First-principles data

- Ge2Si3 (space group Cm), B substituting for Si (site 3 of 6), 1 in 18: GGA-PBEsol lattice parameter a 6.701 Å, b-axis lattice constant 3.868 Å, length of lattice vector c 16.00 Å, average of the 4 shortest interatomic distances from the doping site 2.084 Å, lattice volume change on a per-atom basis -3.037 %
- VCoSi (space group Pnma), (010) surface, 3.5 Å film: LDA (remark: doubtful: it includes the strain energy of another functional's geometry) surface energy σ 2.98 J/m2
- BeZn3S3Se (space group P3m1), (11-20) surface, 9.4 Å film: HSE03 electron affinity 2.85 eV
- AlGa5Se3S3, sheet: GGA-PBEsol mean nearest-neighbor separation 2.373 Å, thickness t measured between outermost atomic centres 3.115 Å, lattice parameter a 9.795 Å, b-axis lattice constant 11.04 Å, average distance from Ga to its 4 nearest neighbors 2.434 Å, average distance from Al to its 4 nearest neighbors 2.412 Å
- Mg17La2 (space group P63/mmc), neutral La vacancy (18-fold site), 38-atom cell, La-rich: GGA-PBE formation energy E_f 2.45 eV
- rhombohedral AlLaO₃: PBE+D3 computed band gap E_g 3.99 eV; vs measured: band gap 5.5 eV (rhombohedral perovskite, single crystal, 300 K, VUV optical absorption)
- β-Sn, (110) facet, 6.2 Å thick film: GGA-PBE (remark: doubtful: it includes the strain energy of another functional's geometry) surface energy σ 0.57 J/m2; vs measured: Sn (I41/amd): mean surface energy 0.673 J/m² (at melting point, in vacuum, zero creep)
- cubic SnBaO₃ (space group Pm-3m): MACE-MPA-0 (machine-learned potential) bulk modulus 133 GPa; vs measured: bulk modulus 146 GPa (cubic, ceramic)
- TiSe (space group Pnma), neutral Se vacancy (V_Se), calculated in a cell of 32 atoms: GGA-PBEsol DOS within ~0.4 eV of E_F 0.670 states/eV per atom
- PtNi, thin film exposing the (110) face, roughly 8 Å in thickness, corresponding to a {100} face of the cubic parent: GGA-PBEsol net magnetization 0.47 μB/atom
- ordered Sn₀.₂₅Ge₀.₇₅ (space group Fmm2): GFN1-xTB (tight binding) volume per atom 27.3 Å3/atom
- GeSiC2 (space group R3m), (11-20) surface, 6.3 Å film, hydrogen-capped: HSE06@PBE IP 5.47 eV
- PtSSe (space group P-3m1), vanadium incorporated on the Pt sublattice, 1/8 substitution: GGA-PBE DOS within ~0.4 eV of E_F 0.264 states/eV per atom, spin polarization ratio near the Fermi energy 33.07 %, M_tot per cell 1.564 μB, maximum local spin moment 1.485 μB
- FeTeS (space group P21/c): MACE-MPA-0 (machine-learned potential) formation energy per atom -0.09 eV atom⁻¹
- rock-salt InN, (001) facet, 18.6 Å thick film: r²SCAN IP 4.33 eV
- monoclinic NaOH (space group P2₁/m), neutral F at an interstitial site (Fᵢ), 24-atom cell, chemical potentials of the pure elements: TPSS (remark: doubtful: it includes the strain energy of another functional's geometry) formation energy E_f -1.33 eV